## InAlAsSb (Pmm2)
PBE results
remark: without LO-TO splitting
ω_max(Γ): 317 cm⁻¹

## WC-type niobium(III) nitride (P-6m2), -1% uniaxial strain parallel to [0001]
r2SCAN results
remark: without LO-TO splitting
ω_max(Γ): 551 cm⁻¹

## hexagonal LiBaP (P-6m2)
PET-MAD-S 1.6 (machine-learned potential) results
remark: without LO-TO splitting
ω_max(Γ): 359 cm⁻¹

## Cu4PtNi2Al (R-3m)
PET-OMat-S (machine-learned potential) results
remark: without LO-TO splitting
ω_max(Γ): 311 cm⁻¹

## cubic MgLiBi (F-43m)
r2SCAN+D3(BJ) results
remark: without LO-TO splitting
ω_max(Γ): 384 cm⁻¹

## wurtzite aluminium nitride (P6₃mc), at the lattice parameters of GaN
LDA results
remark: without LO-TO splitting
ω_max(Γ): 669 cm⁻¹
lab value: AlN (F-43m): highest zone-centre phonon = 646 cm⁻¹ (film, infrared spectroscopic ellipsometry)

## tetragonal HfZrCN (P4/mmm)
PET-OMAD-S (machine-learned potential) results
remark: without LO-TO splitting
ω_max(Γ): 568 cm⁻¹

## trigonal platinum ditelluride (PtTe₂) (P-3m1)
r2SCAN+rVV10 results
remark: without LO-TO splitting
ω_max(Γ): 170 cm⁻¹

## rhombohedral Y₂Sc₃N₅ (R-3m)
SevenNet-l3i5 (machine-learned potential) results
remark: without LO-TO splitting
ω_max(Γ): 609 cm⁻¹

## tetragonal Cs₂RbI₃ (I4/mmm)
SevenNet-l3i5 (machine-learned potential) results
remark: without LO-TO splitting
ω_max(Γ): 61 cm⁻¹

## cubic vanadium(III) nitride (VN) (Fm-3m)
PBE results
remark: without LO-TO splitting
ω_max(Γ): 361 cm⁻¹

## trigonal TlGaSeTe (P3m1)
PET-OMAD-S+D3(BJ) (machine-learned potential) results
remark: without LO-TO splitting
ω_max(Γ): 278 cm⁻¹

## cubic barium zirconium oxide (Pm-3m), pressurized to 4.5 GPa
PBE results
remark: without LO-TO splitting
ω_max(Γ): 511 cm⁻¹
lab value: BaZrO3 (cubic perovskite, Pm-3m) at ambient pressure: highest zone-centre phonon = 516 cm⁻¹ (single crystal, infrared reflectivity with Kramers-Kronig analysis)

## CaH₂O₂, two-dimensional (2D) nanosheet, +3% in-plane biaxial strain
r2SCAN results
remark: without LO-TO splitting
ω_max(Γ): 3860 cm⁻¹

## tetragonal CuIr (P4/mmm)
PBEsol results
remark: without LO-TO splitting
ω_max(Γ): 254 cm⁻¹

## rhombohedral TiCrC₂ (R-3m), -2.4% uniaxial strain parallel to [0001]
PET-OMat-S (machine-learned potential) results
remark: without LO-TO splitting
ω_max(Γ): 697 cm⁻¹

## KAgO (F-43m)
SevenNet-0 (machine-learned potential) results
remark: without LO-TO splitting
ω_max(Γ): 198 cm⁻¹

## 2H-gallium monoarsenide, -0.75% uniaxial strain parallel to [11-20]
bond-order (force field) results
remark: without LO-TO splitting
ω_max(Γ): 311 cm⁻¹
lab value: GaAs (P63mc): highest zone-centre phonon = 267 cm⁻¹ (nanostructure, Raman scattering at room temperature)

## brookite titanium(IV) oxide (Pbca)
PBE results
remark: without LO-TO splitting
ω_max(Γ): 823 cm⁻¹
lab value: TiO2 (rutile, P42/mnm): highest zone-centre phonon = 826 cm⁻¹ (B2g, highest Raman-active mode)

## tetragonal KLiTe (P4/nmm), biaxially strained by +2% in the (001) plane
PBEsol results
remark: without LO-TO splitting
ω_max(Γ): 335 cm⁻¹

## Ge7C (P3m1)
PET-MAD-S 1.6 (machine-learned potential) results
remark: without LO-TO splitting
ω_max(Γ): 622 cm⁻¹

## germanium carbide (GeC), two-dimensional (2D) nanosheet, +0.8% uniaxial strain along the shortest lattice vector
PET-MAD-S 1.6 (machine-learned potential) results
remark: without LO-TO splitting
ω_max(Γ): 838 cm⁻¹

## rhombohedral dirhodium trisulfide (Rh₂S₃) (R-3c), pressurized to 6 GPa
PBE results
remark: without LO-TO splitting
ω_max(Γ): 439 cm⁻¹

## rhombohedral Hg₂SeTe (R3m), pressurized to 6 GPa
Stillinger-Weber (force field) results
remark: without LO-TO splitting
ω_max(Γ): 230 cm⁻¹